First-principles data

crystal	space group	observed	method	volume [Å³/atom]
Mg2CoMn3O6 (magnesium cobalt manganese oxide)	C2/m	-	r²SCAN+U	10
LiSbS2	Cc	-	r²SCAN+rVV10	21
lithium orthothiostannate (Li4SnS4)	I41/a	-	DFT (r2SCAN)	19
TiMo	Pm-3m	-	r²SCAN+rVV10	16
BaPa2O6 (barium protactinium oxide)	P4/mmm	-	DFT (PBEsol)	18
Ba2MnTaO6 (barium manganese tantalum oxide)	I4/mmm	-	DFT (r2SCAN)	13
BaY2TiO6 (barium yttrium titanium oxide)	P21	-	DFT (r2SCAN)	15
sodium thioantimonate (Na3SbS4)	P42/nmc	Na3SbS4 (P-421c): volume 23.39 Å³/atom (diffraction)	DFT (r2SCAN)	28